defect chalcopyrite cadmium indium selenide; PBE (remark: doubtful); average ε∞: 7.519; polarization-averaged long-wavelength refractive index: 2.742
Ni3Sn2Bi2 (space group C2/m); PBEsol; mean density of states in a window of roughly ±0.2 eV centred on EF: 0.452 states/eV per atom; GH: 39.62 GPa; E_VRH: 105.0 GPa
Ta2NbCN2 (space group Amm2); PBEsol; mean density of states in a window of roughly ±0.4 eV centred on EF: 0.236 states/eV per atom
GaAlP2 (space group R3m), (11-20) surface, 7.7 Å film; r2SCAN+D3(BJ); EA: 4.26 eV
Bi4S3Te3 (space group P-1), Bi_Te^0 defect (6-fold site), 30-atom cell; r2SCAN+D3(BJ)-ATM (remark: doubtful); total spin moment per cell: 0.167 Bohr magnetons; maximum atom-resolved spin moment: 0.036 Bohr magnetons
ice VIII (H2O) (space group I41/amd), N substituting for O, 6.25% N; PBE+D3(BJ); calculated largest Eg near the Fermi energy: 4.745 eV; calculated ε(lowest unoccupied) − ε(highest occupied): 0.000 eV [experimental value: undoped H2O (ice, P63/mmc): optical gap 7.4 eV (ultraviolet absorption edge)]
InTaS2Se2(001) surface (space group P2_1/c), 6.3 Å film; PBEsol; ionization energy: 5.70 eV
Ta3NbO10 (space group Pm), Nb_i^0 defect, 28-atom cell; r²SCAN (remark: doubtful); total spin moment per cell: 1 Bohr magnetons
Mg3ZnIn2 (space group P-62m); r²SCAN; mean density of states in a window of roughly ±0.2 eV centred on EF: 0.356 states/eV per atom; GH: 13.03 GPa; E_VRH: 35.77 GPa; elastic tensor component C11: 62.75 GPa; elastic tensor component C12: 37.65 GPa; elastic tensor component C13: 32.57 GPa
In3P2Sb (space group I-4m2), (100) surface, 8.6 Å film; PBEsol; surface energy per unit area: 0.53 J/m2
beta-molybdenum disilicide(0001) surface, 8.8 Å film; vdW-DF-C09; work function Φ: 4.22 eV [experimental value: MoSi2 (I4/mmm): work function 4.73 eV]
Ge2SSe (space group P2_1/m), 2D form, 1 layer; HSE06@PBE; calculated direct gap Eg,dir: 1.945 eV [experimental value: bulk Ge2SSe (alloy, Pnma): smallest direct gap 1.38 eV (polarised absorption and photoreflectance)]
Ga3AlN2As2 (space group Cmm2), As_Ga^0 defect (site 1 of 2), 32-atom cell; RPBE; mean density of states in a window of roughly ±0.4 eV centred on EF: 0.080 states/eV per atom
CoCu (space group P-6m2); optB86b-vdW; mean density of states in a window of roughly ±0.2 eV centred on EF: 1.050 states/eV per atom; average vF: 3.062 10⁵ m/s; electron spin polarization in an energy window around EF: -67.32 %; maximum atom-resolved spin moment: 1.568 Bohr magnetons
TiPt2S2Se4 (space group Cm); PBE+D3(BJ); calculated VBM–CBM gap: 0.17 eV
Sn2Ge5Si (space group R3m), Ge_Sn^0 defect (next to 4 Ge), 32-atom cell; r2SCAN+rVV10; mean density of states in a window of roughly ±0.4 eV centred on EF: 0.059 states/eV per atom